{"formula": "CuGa2AsS2", "sg": "I-4m2", "xc": "PBEsol+D3(BJ)", "K0 [GPa]": 87}
{"formula": "B2Al2N3As", "sg": "Cmm2", "xc": "PBEsol", "enthalpy of formation [eV per atom]": -0.38}
{"formula": "Au3AgCu2", "sg": "P4/mmm", "xc": "r2SCAN+rVV10", "computed bandgap [eV]": 0.00}
{"formula": "As2Se3", "sg": "P-3m1", "xc": "MACE-MPA-0+D3(BJ) (machine-learned potential)", "lowest ω_opt(Γ) (< 0 if imaginary) [cm⁻¹]": 70.53}
{"formula": "AuCuF6", "sg": "R-3", "case": "+3% shear strain between [0001] and [11-20]", "xc": "PET-MAD-S 1.6 (machine-learned potential)", "E_strain [meV atom⁻¹]": 1.186, "shear stress [GPa]": 0.891}
{"formula": "CuAl2-type Ta2Ni", "sg": "I4/mcm", "case": "+2% biaxial strain in the (100) plane", "measured": "unstrained Ta2Ni (I4/mcm): volume = 15.69 Å³/atom (diffraction)", "xc": "PBEsol", "average volume per atom [Å^3/atom]": 15.5}
{"formula": "FeMn3B2 (iron manganese boride)", "sg": "Fmm2", "case": "(001) biaxial strain, ε = +2%", "xc": "PET-OMat-S (machine-learned potential)", "remark": "without LO-TO splitting", "top zone-centre optical mode [cm⁻¹]": 587}
{"formula": "In3Ga5P2As6", "sg": "R3m", "xc": "r2SCAN", "conduction-band effective mass [m_e]": 0.04}
{"formula": "Ba3SrNb2O9", "sg": "P-3m1", "xc": "SG4", "remark": "without LO-TO splitting", "top zone-centre optical mode [cm⁻¹]": 821}
{"formula": "K2ThSnS4 (potassium thorium tin sulfide)", "sg": "P2/m", "xc": "rev-vdW-DF2", "enthalpy of formation [eV per atom]": -1.53}
{"formula": "intermetallic CaAg2Au3", "sg": "R3m", "xc": "PET-OMAD-S (machine-learned potential)", "average volume per atom [Å^3/atom]": 19.2}
{"formula": "Cd8S6TeSe", "sg": "Pm", "xc": "HSE06", "conduction-band effective mass [m_e]": 0.15}